Simulation summary

PET-OMat-S+D3(BJ) (machine-learned potential) run on GaAl3BP5 (R3m), -2% biaxial strain parallel to (0001) finished: cell volume per atom = 17.9 A^3/atom
SOGGA run on AgPbP (R3m) finished: cell volume per atom = 28.2 A^3/atom
PET-OMat-S (machine-learned potential) run on Sc3FeO (Pm-3m) finished: cell volume per atom = 17.4 A^3/atom
HISS run on Pb4MgSe2Te3 (R3m) finished: cell volume per atom = 30.5 A^3/atom
DFT-r2SCAN run on ScGaAl2N4 (Cmmm), -1.5% uniaxial deformation along [100] finished: cell volume per atom = 9.3 A^3/atom
rev-vdW-DF2 run on KTaO3 (Pm-3m) finished: cell volume per atom = 12.7 A^3/atom; vs lab value: volume = 12.69 Å³/atom (298 K, diffraction)
DFT-PBEsol run on CsNa2BN2 (I4/mmm) finished: cell volume per atom = 16.4 A^3/atom
PET-MAD-S 1.6 (machine-learned potential) run on Sn7C (P-43m) finished: cell volume per atom = 29.5 A^3/atom